DFT results

Q: What does GGA-PBE give for Zr2Ba3S4Te3 [I4mm] (at a pressure of 4 GPa)?
A: The volume per atom is 30 Å3/atom.

Q: What does PET-OMat-S (machine-learned potential) give for CuAgNi [I4mm] (at a pressure of 3 GPa)?
A: The volume per atom is 13 Å3/atom.

Task: estimate the GGA-PBE result for Zn2CdO3 [P3m1] (+2% equibiaxial strain in (0001), other strain components zero) (remark: doubtful).
Answer: strain energy 7.466 meV/atom

Q: What does RPBE give for ZnHgFeCr [P4mm] (remark: not the ground state; doubtful: it relaxed to a cell whose proportions differ from the given one's by over 8%)?
A: The density of states N(E) averaged over approximately EF ± 0.2 eV is 0.610 states/eV per atom, the mean Fermi velocity ⟨vF⟩ is 3.091 10⁵ m/s, the electron spin polarization in an energy window around EF is -35.98 % and the largest local spin magnetic moment μ_spin is 3.467 Bohr magnetons.

Q: What does GGA-PBE give for Ga4CdZnO8 [F-43m]?
A: The volume per atom is 12 Å3/atom.

Q: What does GGA-PBE give for SnPbF2Br2 [P4mm] (cell parameters taken from PbSnF2Cl2)?
A: The hole effective mass mh* harmonically averaged over directions is 1.345 mₑ.

Task: estimate the PBE+U result for Sn5Rh3Eu2 [Cmc21].
Answer: largest local spin magnetic moment μ_spin 6.720 Bohr magnetons

In the lab, unstrained CsI (Pm-3m) shows a volume of 47.62 Å³/atom (diffraction).
Task: estimate the LAK result for CsI [Fm-3m] (+3% (001) biaxial strain).
Answer: volume per atom 62 Å3/atom

Q: What does LAK give for Li4ZrTiSi2O10 [P4mm] (-1.2% biaxial strain in the (001) plane)?
A: The hole effective mass mh* harmonically averaged over directions is 1.641 mₑ, the strain energy is 2.323 meV/atom and the average in-plane stress (tensile positive) is -2.757 GPa.

In the lab, AlSb (F-43m) shows a static permittivity of 11 (300 K).
Task: estimate the GGA-PBEsol result for cubic AlSb.
Answer: low-frequency dielectric constant 13

Task: estimate the MACE-MPA-0 (machine-learned potential) result for SnSrHf2O6 [P4/mmm] (remark: without LO-TO splitting).
Answer: maximum zone-center phonon frequency (no LO-TO splitting) 768 cm⁻¹

Q: What does GGA-PBEsol give for GaInTe3 [R32]?
A: The formation energy per atom is -0.1 eV atom⁻¹.

Q: What does GGA-PBEsol give for MnFeSb [P4/nmm]?
A: The density of states N(E) averaged over approximately EF ± 0.4 eV is 0.837 states/eV per atom and the largest local spin magnetic moment μ_spin is 3.049 Bohr magnetons.

Task: estimate the r²SCAN result for Bi2In3K3 [P-6m2] (cell parameters taken from K3Na3Bi2).
Answer: mean nearest-neighbor separation 3.319 angstrom and mean radius of the first coordination shell around the indium site 3.680 angstrom

Q: What does MACE-MPA-0 (machine-learned potential) give for Zn2CdMgO4 [Cm]?
A: The lowest zone-center optical phonon frequency (negative if imaginary) is 66.61 cm⁻¹.

Q: What does HSE give for an ultrathin sheet of SnZrS4?
A: The ionization potential is 7.2 eV.

Q: What does rev-vdW-DF2 give for WTaS4 [P-6m2]?
A: The formation energy per atom is -1.1 eV atom⁻¹.

Task: estimate the EAM (force field) result for Ni2CoFe [Pmma].
Answer: lowest zone-center optical phonon frequency (negative if imaginary) 116.4 cm⁻¹

Q: What does LDA give for simple cubic Sb?
A: The mean Fermi velocity ⟨vF⟩ is 15.87 10⁵ m/s.

Task: estimate the GGA-PBEsol result for Be2MgP2 [P-3m1] (cell parameters taken from MgBe2As2) (remark: without LO-TO splitting).
Answer: maximum zone-center phonon frequency (no LO-TO splitting) 475 cm⁻¹

Q: What does LDA give for Ge2SeTe [Pmn21] (+3.38% [001]/[010] shear strain)?
A: The electron effective mass m* is 0.31 mₑ.

Q: What does PBEsol+D3(BJ) give for CuLiAg2Lu4S8 [Cm] (-0.75% (001) biaxial strain) (remark: doubtful)?
A: The electron effective mass m* is 0.71 mₑ.

Task: estimate the PET-OMAD-S (machine-learned potential) result for AlSc5N6 [C2/m].
Answer: volume per atom 11 Å3/atom

Task: estimate the LDA result for Bi3SbTe6 [R3m].
Answer: volume per atom 33 Å3/atom